First-principles data

Formula & Space group & Theory & Remark & Result & observed \\
\hline
InBAsP & Pmn2₁ & PBEsol & - & crystal density 5.149 g/cm3; mean nearest-neighbour (NN) spacing 2.125 Å; cell parameter a 3.692 Å; lattice constant b 7.599 Å; lattice constant c 5.322 Å; average distance from the B site to its 4 nearest neighbors 2.108 Å & - \\
Sr2HfZrO6 & P4/mmm & PBEsol & - & crystal density 6.447 g/cm3; mean nearest-neighbour (NN) spacing 2.223 Å; cell parameter a 5.820 Å; lattice constant c 4.114 Å; average distance from the Zr site to its 6 nearest neighbors 2.064 Å & - \\
HfCrC2 & P4/mmm & PBEsol & not the ground state & crystal density 10.03 g/cm3; mean nearest-neighbour (NN) spacing 2.155 Å; cell parameter a 3.127 Å; lattice constant c 4.311 Å; average distance from the Cr site to its 6 nearest neighbors 2.192 Å & - \\
BeCdZnS₃ & P3m1 & PBE & - & crystal density 3.912 g/cm3; mean nearest-neighbour (NN) spacing 2.263 Å; cell parameter a 3.810 Å; lattice constant c 9.555 Å; average distance from the Be site to its 4 nearest neighbors 2.233 Å & - \\
ScLu2AlO6 & P-6m2 & PBE & - & crystal density 6.867 g/cm3; mean nearest-neighbour (NN) spacing 2.017 Å; cell parameter a 3.482 Å; lattice constant c 11.93 Å; average distance from the Lu site to its 6 nearest neighbors 2.257 Å & - \\
Ta3Nb3In2 & Pmm2 & PBEsol & - & crystal density 11.98 g/cm3; mean nearest-neighbour (NN) spacing 2.678 Å; cell parameter a 5.207 Å; lattice constant b 5.316 Å; lattice constant c 5.264 Å; average distance from the In site to its 12 nearest neighbors 2.942 Å & - \\
Co₂Si & Pnma & PBEsol & - & crystal density 7.884 g/cm3; mean nearest-neighbour (NN) spacing 2.281 Å; cell parameter a 4.804 Å; lattice constant b 3.671 Å; lattice constant c 6.971 Å; average distance from the Co site to its 13 nearest neighbors 2.488 Å & density 7.42 g/cm³ (α (orthorhombic)), a = 4.918, b = 3.738, c = 7.109 Å (diffraction, on the paper's own axes) \\
AuI & Cmcm & r2SCAN & - & crystal density 9.297 g/cm3; mean nearest-neighbour (NN) spacing 2.917 Å; cell parameter a 4.098 Å; lattice constant b 14.23 Å; average distance from the Au site to its 9 nearest neighbors 3.184 Å & AuI (tetragonal, P42/ncm): density 8.25 g/cm³ \\
ordered BeSe₀.₇₅S₁.₂₅ & P1 & r2SCAN & - & crystal density 3.127 g/cm3; mean nearest-neighbour (NN) spacing 2.136 Å; cell parameter a 3.587 Å; lattice constant b 7.093 Å; lattice constant c 9.410 Å; average distance from the Be site to its 8 nearest neighbors 2.749 Å & - \\
HfTiO4 & P63 & PBEsol & - & crystal density 2.988 g/cm3; mean nearest-neighbour (NN) spacing 1.827 Å; cell parameter a 6.114 Å; lattice constant c 9.968 Å; average distance from the Hf site to its 4 nearest neighbors 1.937 Å & HfTiO4 (Pbcn): density 7.21 g/cm³ \\
LiMg₄As₃ & P-6m2 & PBEsol & - & crystal density 3.207 g/cm3; mean nearest-neighbour (NN) spacing 2.652 Å; cell parameter a 4.408 Å; lattice constant c 10.12 Å; average distance from the Li site to its 6 nearest neighbors 2.545 Å & - \\
SnGe2S3 & Cm & PBE & - & crystal density 4.227 g/cm3; mean nearest-neighbour (NN) spacing 2.510 Å; cell parameter a 17.61 Å; lattice constant b 3.781 Å; lattice constant c 4.290 Å; interaxial angle β in the conventional cell 97.93 degrees & - \\
NbMoS₃Se & P3m1 & PBE+D3(BJ) & - & crystal density 5.419 g/cm3; mean nearest-neighbour (NN) spacing 2.455 Å; cell parameter a 3.253 Å; lattice constant c 12.17 Å; average distance from the Nb site to its 6 nearest neighbors 2.509 Å & - \\
IrNi & R-3m & PBEsol & - & crystal density 16.73 g/cm3; mean nearest-neighbour (NN) spacing 2.561 Å; cell parameter a 2.644 Å; lattice constant c 12.34 Å; average distance from the Ni site to its 12 nearest neighbors 2.603 Å & - \\
MnFe₂PdNi₁₂ & R-3m & PBEsol & - & crystal density 9.310 g/cm3; mean nearest-neighbour (NN) spacing 2.466 Å; cell parameter a 4.974 Å; lattice constant c 24.40 Å; average distance from the Pd site to its 12 nearest neighbors 2.508 Å & - \\
AuPdIn & P6₃/mmc & PBEsol & - & crystal density 13.46 g/cm3; mean nearest-neighbour (NN) spacing 2.709 Å; cell parameter a 4.618 Å; lattice constant c 5.589 Å; average distance from the Pd site to its 11 nearest neighbors 2.877 Å & - \\